Simulation summary

crystal	space group	case	experiment	method	remark	result
hexagonal BiTeI	P6_3mc, No. 186	ultrathin sheet, thickness of 2 layers	-	r2SCAN+D3(BJ)	doubtful	ionisation energy 5.3 eV
TiSi	Cmmm	(010) surface, 6.3 Å film	-	DFT-PBE	-	avg. NN distance rNN 2.633 Å; separation of the film's two opposite outermost atomic planes 4.187 Å; shortest interatomic contact 2.632 Å
monoclinic TiHfN2BrCl	Pm, No. 6	-	-	optB88-vdW	-	formation enthalpy -1.9 eV atom⁻¹
tetragonal InScN2(110) surface	P4/mmm, No. 123	9.1 Å slab	-	DFT-HSE06	-	electron affinity χ 3.3 eV
cubic AlCuCo(110) surface	F-43m, No. 216	9.8 Å slab	-	DFT-PBEsol	doubtful: the cells may differ in a second way, such as a distortion that only some of them made, so their differences needn't come from the stated change	electronic DOS in a window of about ±0.2 eV centered on the Fermi energy 1.053 states/eV per atom; DOS spin polarization near EF -44.26 %; maximum local spin moment 1.306 μB
hexagonal BP	P6_3/mmc, No. 194	-	BP (F-43m): formation enthalpy = -115.5 kJ/mol (298 K, fluorine combustion calorimetry)	rev-vdW-DF2	-	formation enthalpy 0.0 eV atom⁻¹
tetragonal GaFe2PrSb(100) surface	I4mm, No. 107	6.1 Å slab	-	SevenNet-l3i5 (machine-learned potential)	-	surface energy per unit area 1.0 J/m^2
tetragonal ZrHfO4(110) surface	I4_1/a, No. 88	3.6 Å slab	-	PBE0@PBE	-	electron affinity χ 1.3 eV